DFT results

Ba2SrCaS4 [Imma] by DFT (LDA) (remark: doubtful: it includes the strain energy of another functional's geometry) → energy relative to the P2/m order 0.060 meV/atom
Co5CuAg6 [Cmmm] by SevenNet-0 (machine-learned potential) → volume 14.7 Å³/atom
LaAsO4 [I41/a] by DFT-r2SCAN (remark: doubtful) → hole mass (harmonic mean over directions) 2.575 m_e
Hg3Bi3Te5Se [Cm] by DFT-PBEsol (remark: doubtful: the cells may differ in a second way, such as a distortion that only some of them made, so their differences needn't come from the stated change) → volume 29.6 Å³/atom
MgAt2 [I-42d] by HISS → computed band gap 3.83 eV
beta-WO3 [Pbcn], -2% biaxial strain in the (001) plane by DFT-r2SCAN → volume 13.3 Å³/atom; vs experimental value: unstrained WO3 (P21/c): volume 13.22 Å³/atom (diffraction)
MoH3F3 [R3m], at 8 GPa by HSE06+D3 → mean electron effective mass 2.47 m_e
Cd5Se3Te2 [R-3m] by MS2 → density of states within about 0.2 eV of the Fermi level 0.230 states/eV per atom
Nb2Rh2TlSb [I-42d] by DFT-r2SCAN → hole mass (harmonic mean over directions) 0.285 m_e, shear modulus (Hill average) 62.46 GPa, Young's modulus (Hill average) 166.4 GPa, elastic constant C11 245.9 GPa, elastic constant C12 124.6 GPa
NOClF4 [I4cm], at 1 GPa by PBEsol+D3 → hole mass (harmonic mean over directions) 5.570 m_e
C17H22B10 [P-1], at 1 GPa by DFT (LDA) → mean electron effective mass 3.83 m_e
BaPtSn [P213] by DFT-PBEsol → density of states within about 0.4 eV of the Fermi level 0.332 states/eV per atom